First-principles data

crystal; space group; system; method; remark; ω_max(Γ) [cm-1]; measured
GaLiPdTi; F-43m; -; SOGGA; without LO-TO splitting; 435; -
LaNSi2Ti2; I4/mmm; -; HSE06; without LO-TO splitting; 993; -
HgSnSr; P63mc; -; PBEsol; without LO-TO splitting; 139; -
Br5ITl2Zr; I4mm; on the lattice of Cs2ZrBr5I; r2SCAN; without LO-TO splitting; 215; -
NbTiV4; F-43m; -; r2SCAN; without LO-TO splitting; 332; -
CuRh2Y2; Immm; -; PET-OMat-S (machine-learned potential); without LO-TO splitting; 213; -
AuTi2W; Ama2; -; PBEsol; without LO-TO splitting; 350; -
In2Ga3N5; R3m; -; PBEsol; without LO-TO splitting; 697; -
SeTeW; C2/m; -1% biaxial strain in the (100) plane; r2SCAN+D3(BJ); without LO-TO splitting; 298; -
AsCdScSe; R3m; on the lattice of CdYAsSe; r2SCAN; without LO-TO splitting; 233; -
Ga; R-3m; at 1 GPa; PBEsol; without LO-TO splitting; 287; Ga (Cmce) at ambient pressure: highest zone-centre phonon = 246 cm⁻¹ (Raman scattering)
Fe5W3; P4/mmm; at 3 GPa; r2SCAN; without LO-TO splitting; 316; -